With MACE-MPA-0 (machine-learned potential), we obtain for W2Co3Ag (space group R-3m) a G_VRH of 94.38 GPa, an aggregate Young's modulus Y (VRH) of 249.7 GPa, a C11 of 382.4 GPa, a C12 of 186.9 GPa, a C13 of 162.3 GPa and a C33 of 334.8 GPa.

Calculations on hcp Co (space group P63/mmc) (+1.6% biaxial strain in the (0001) plane, other dimensions held) with PW91 yield a magnetization M of 1.6 μB per atom. When unstrained Co (P63/mmc) is measured, the saturation moment per atom is 1.72 μB (extrapolated to 0 K).

Calculations on MgIrP2 (space group R3m) with DFT-PBE yield a volume per atom of 21 Å³ per atom.

With DFT-PBE, we obtain for SiO2 (space group C2) (+1% biaxial strain in the (001) plane) a strain energy of 1.106 meV/atom and a half-trace of the in-plane stress tensor (compression negative) of 1.199 GPa.

With DFT-PBEsol, we obtain for Cd6Se5Te (space group Cm) (+0.75% biaxial strain in the (010) plane) a strain energy of 0.556 meV/atom and a half-trace of the in-plane stress tensor (compression negative) of 0.519 GPa.

Calculations on ordered In0.5Ga0.5Se (space group R3m) (+3% uniaxial strain along [1-100]) with PET-OMAD-S+D3(BJ) (machine-learned potential) yield a lowest optical phonon frequency at Γ (imaginary shown as negative) of 42.59 cm^-1.

With vdW-DF-cx, we obtain for ZnSiPAs (space group R3m) (-2% biaxial strain in the (0001) plane) a volume per atom of 20 Å³ per atom.

With revPBE+D3(BJ), we obtain for Al6N3PAs2 (space group Cm) a calculated minimum direct band gap of 0.432 eV.

With DFT-PBEsol, we obtain for rutile NiF2 a largest local spin magnetic moment μ_spin of 1.562 Bohr magnetons. When it is measured, the ordered moment is 2 μB (rutile, for Ni).

With SevenNet-0 (machine-learned potential), we obtain for NiAs2O6 (space group P-31m) a C44 of 42.18 GPa, a Poisson's ratio (Voigt–Reuss–Hill average) of 0.296, a longitudinal acoustic velocity (polycrystalline average) of 6.407 km/s, a polycrystalline shear wave velocity of 3.449 km/s and a θ_D from elastic constants of 527.9 K.

Calculations on Pt3Hg3In2 (space group Pm) with DFT-PBE yield a D(E) averaged from about 0.2 eV below to about 0.2 eV above E_F of 0.417 states/eV per atom.

Calculations on Sb10Te3 (space group R-3m) (+3% biaxial strain in the (0001) plane) with PET-OMat-S (machine-learned potential) yield a strain energy of 11.69 meV/atom and a half-trace of the in-plane stress tensor (compression negative) of 1.903 GPa.

Calculations on Mn3WSb4 (space group P2/m) with DFT-PBEsol yield a D(E) averaged from about 0.2 eV below to about 0.2 eV above E_F of 0.870 states/eV per atom, a spin polarization P close to the Fermi level of -29.23 % and a largest local spin magnetic moment μ_spin of 2.854 Bohr magnetons.

With DFT-HSE06, we obtain for β-Si3N4 (-1% uniaxial strain along [0001]) a calculated minimum direct band gap of 6.152 eV. In experiments on unstrained Si3N4 (Fd-3m), the band gap is 4.85 eV (powder, soft X-ray emission and absorption).

Calculations on AlPb2BiO6 (space group Fm-3m) with LAK (remark: doubtful: the gap is so narrow that the bands may be inverted) yield a directionally averaged hole effective mass (harmonic mean) of 1.443 m_e.

With DFT-PBE, we obtain for ordered Cs0.6Na0.4Cl (space group P4/mmm) a volume per atom of 31 Å³ per atom.

With DFT-PBEsol, we obtain for V3Re7 (space group P3m1) a D(E) averaged from about 0.2 eV below to about 0.2 eV above E_F of 1.276 states/eV per atom.

With PBE+U, we obtain for Cd2V4O9F2 (space group Cm) a cell length a of 14.90 angstrom, a lattice parameter b of 3.817 angstrom, a unit-cell parameter c of 10.07 angstrom and an angle between the a and c axes of the conventional cell of 132.4 °.

With PW91, we obtain for a sheet of GeSe (+0.75% biaxial strain in its plane) a directionally averaged hole effective mass (harmonic mean) of 0.244 m_e.

With AM05, we obtain for ordered MgSn0.5Si0.5O3 (space group Cm) a G_VRH of 41.27 GPa, an aggregate Young's modulus Y (VRH) of 106.1 GPa, a Poisson's ratio (Voigt–Reuss–Hill average) of 0.285, a longitudinal acoustic velocity (polycrystalline average) of 5.814 km/s and a polycrystalline shear wave velocity of 3.189 km/s.

Calculations on Co2NiSi6 (space group I4/mmm) (+1% uniaxial strain along [110]) with GFN1-xTB (tight binding) yield a strain energy of 0.111 meV/atom and a σ_uniaxial (tensile > 0) of 0.356 GPa.

With PBE+U, we obtain for BaFeMn2O6 (space group C2/m) a magnetization M of 1.2 μB per atom.

With PET-OMat-S (machine-learned potential), we obtain for MoCoAl10 (space group R-3) (+2.4% biaxial strain in the (0001) plane) a volume per atom of 16 Å³ per atom.

With DFT-PBEsol, we obtain for ordered In0.25Ga0.75BO3 (space group R32) a volume per atom of 10 Å³ per atom.

Calculations on Li2NbSe2 (space group P-4m2) (on the lattice of Li2CrSe2) with DFT-PBEsol (remark: without LO-TO splitting) yield a highest-frequency Γ mode without LO–TO splitting of 406 cm^-1.

With DFT-PBE, we obtain for Mg3CdCo2Te6 (space group Pm) a magnetization M of 0.4 μB per atom.

With DFT-r2SCAN, we obtain for TiMoC (space group P3m1) (+2.4% biaxial strain in the (10-10) plane) (remark: doubtful: the cells may differ in a second way, such as a distortion that only some of them made, so their differences needn't come from the stated change) a D(E) averaged from about 0.2 eV below to about 0.2 eV above E_F of 0.444 states/eV per atom and an average band velocity magnitude at E_F of 2.881 10⁵ m/s.

With optB88-vdW, we obtain for AgBiCl4 (space group C2/m) a volume per atom of 27 Å³ per atom.

With WC, we obtain for TlScF4 (space group P4/mmm) (remark: doubtful) a directionally averaged hole effective mass (harmonic mean) of 1.760 m_e.

Calculations on Ge3N4 (space group I-43d) (at 4 GPa) with PBE0@PBE yield a calculated band-gap energy of 4.3 eV.

With DFT-PBEsol, we obtain for La4Ti3O12 (space group R-3) (-0.75% biaxial strain in the (0001) plane) a relative change in the (0001) interplanar spacing of 0.627 %.

With DFT-PBEsol, we obtain for a sheet of InGaS2 (+1% uniaxial strain along a shortest lattice vector, other dimensions held) a conduction band minimum below the vacuum level of 4.5 eV.